DFT results

Li2SiTe3 (Cc, no. 9) by SevenNet-l3i5 (machine-learned potential) => heat of formation -0.6 eV atom⁻¹
YNiSb (F-43m), -1.2% biaxial strain in the (001) plane by PET-MAD-S 1.6+D3(BJ) (machine-learned potential) => cell volume per atom 20 Å³ per atom; vs observed: unstrained YNiSb (F-43m): volume 20.96 Å³/atom (diffraction)
wolframite-type magnesium molybdate, under biaxial strain of -1.2% in the (001) plane by HISS => calculated direct gap Eg,dir 4.671 eV; vs observed: unstrained MgMoO4 (C2/m): band gap 4.97 eV (single crystal, optical absorption edge)
calcium lanthanum indium sulfide (CaLa2InS) (P4/mmm, no. 123) by r2SCAN => density of states within about 0.4 eV of the Fermi energy 0.589 states/eV per atom, Γ-point frequency of the computational cell's topmost phonon branch 393.7 cm^-1
Au2CuSn (R3m), -1.5% biaxial strain in the (10-10) plane by SevenNet-0 (machine-learned potential) => strain energy Es 0.721 meV/atom, ⟨σ∥⟩ (tension positive) -0.377 GPa
intermetallic Sc6In4GaSn (I4/mmm, no. 139) by PBEsol => polycrystalline longitudinal sound velocity 4.625 km/s, polycrystalline shear wave velocity 2.591 km/s, Debye temperature from elastic constants 311.0 K
beryllium mercury sulfide (BeHg3S4) (P-43m, no. 215) by PET-OMat-S (machine-learned potential) => heat of formation -0.3 eV atom⁻¹
ordered Cd0.75Zn0.25O (P-43m, no. 215), under biaxial strain of -1% in the (110) plane by r2SCAN+D3(BJ)-ATM => strain energy Es 1.102 meV/atom, ⟨σ∥⟩ (tension positive) -1.157 GPa
intermetallic PtMn (P4/mmm, no. 123), uniaxial [001] strain of +1.6%, laterally clamped by rev-vdW-DF2 (remark: doubtful: the run may have ended in a false, metastable or unconverged electronic or spin state) => density of states within about 0.4 eV of the Fermi energy 0.565 states/eV per atom, maximum atom-resolved spin moment 3.631 μ_B; vs observed: unstrained PtMn (P4/mmm): ordered moment 4.3 μB (for Mn, neutron diffraction)
intermetallic TiRh2 (Cmmm, no. 65) by r2SCAN (remark: without LO-TO splitting) => top zone-centre optical mode 277 cm^-1
Sr2CaGaN3 (P4/mmm), +5.4% shear strain between [110] and [001] by PET-OMat-S (machine-learned potential) => strain energy Es 5.870 meV/atom, stress in shear 1.806 GPa
ordered Ga2Se1.5S0.5Te (Cm, no. 8) by r2SCAN => static k value 9